compound  symmetry  case  theory  remark  result  experiment
K2CaH3F  #71  +0.5% biaxial strain in the (001) plane  HSE06  -  cell parameter a 4.429 Å; lattice parameter b 4.446 Å; c-axis length 14.04 Å; density ρ 1.685 g/cm3; ⟨dNN⟩ 2.365 Å; d_min(H–first shell) 2.215 Å  -
Zr-Al-In compound Zr8AlIn  #83  -  HSE06  -  electronic density of states near the Fermi level (within about 0.2 eV) 0.674 states/eV per atom  -
radium strontium fluoride RaSrF2  #166  -  HSE06  -  bulk modulus B 32 GPa  -
Ga2BP3  I-4m2  -  LAK  -  directionally averaged hole effective mass (harmonic mean) 0.266 m₀  -
Ni-Ir compound Ni2Ir  #187  -  HSE06  doubtful  V/N 12.6 Å^3/atom  -
In2CN2O2  #194  -  HSE06+BSE  -  refractive index n at 589 nm with electron-hole interaction 2.193  -
calcium beryllium selenide CaBeSe2  #8  -  PET-OMAD-S (machine-learned potential)  -  Hill-averaged shear modulus GH 18.08 GPa; polycrystalline Young's modulus (Hill) 47.83 GPa; Poisson's ratio (Hill) 0.323; longitudinal sound velocity vl (polycrystalline) 4.248 km s⁻¹; shear sound speed (polycrystalline) 2.174 km s⁻¹; Debye temperature from elastic constants 257.0 K  -
niobium germanide Nb7Ge  #200  -  r²SCAN  -  lowest zone-centre optic mode frequency (negative when imaginary) 120.5 cm⁻¹  -
wurtzite carborundum  -  -  mBEEF  -  calculated E_gap 2.85 eV  band gap = 3.35 eV (2H, indirect)
BaSr2HfSn2O9  #156  -  GW (G0W0@r2SCAN)  -  calculated lowest direct band-gap energy E_dir 5.307 eV  -
Ba4P2IBr  P2/m  -  r²SCAN  -  density ρ 4.316 g/cm3; ⟨dNN⟩ 3.299 Å; cell parameter a 8.195 Å; lattice parameter b 4.732 Å; c-axis length 8.565 Å; lattice parameter β (conventional cell) 108.6 °  -
L12 trinickel silicide  -  -  GGA-PBEsol  doubtful  electrical resistivity at 300 K 35.1 μΩ·cm  resistivity = 80 μΩ cm (295 K, lower end of the range 80–90 quoted in a review's table)
indium manganese cadmium fluoride In2MnCdF6  #225  -  OFR2  not the ground state  net magnetic moment μ 0.50 μ_B/atom  -
rubidium cesium hydride Rb4CsH5  #166  -  r²SCAN  -  V/N 28.1 Å^3/atom  -
niobium tantalum vanadium carbide NbTa2VC2  #6  -  r2SCAN-L  doubtful: it includes the strain energy of another functional's geometry  formation energy -0.58 eV per atom  -
CuHg2ScSe4  I-4  -  r2SCAN+rVV10  doubtful: it includes the strain energy of another functional's geometry  formation energy -0.67 eV per atom  -
titanium zirconium tantalum nitride TiZrTa2N4  #25  -  GGA-PBEsol  -  calculated E_gap 0.00 eV  -
Mn2GaC  P63/mmc  on the lattice of Mo2GaC  PET-OMat-S (machine-learned potential)  -  lowest zone-centre optic mode frequency (negative when imaginary) 49.93 cm⁻¹  -
rubidium lithium indium chloride RbLi2InCl6  #148  -  GGA-PBEsol  -  bulk modulus B 16 GPa  -
zirconium tungsten silicide Zr2WSi6  #21  -  rVV10  doubtful: it includes the strain energy of another functional's geometry  formation energy -0.32 eV per atom  -
Ti2Ru2NiCuAl2  P-4m2  -  r²SCAN  -  density ρ 7.309 g/cm3; ⟨dNN⟩ 2.590 Å; cell parameter a 4.226 Å; c-axis length 6.032 Å; average distance from the Ru site to its 8 nearest neighbors 2.596 Å  -
MgYAu2Cd2  P-3m1  -  HSE06  -  formation energy -0.51 eV per atom  -
manganese disilicide (MnSi2)  #140  -  HSE06  -  formation energy 0.32 eV per atom  -
MgPbSn2Te4  P2/m  +4.5% biaxial strain in the (001) plane  PET-MAD-S 1.6 (machine-learned potential)  -  V/N 33.2 Å^3/atom  -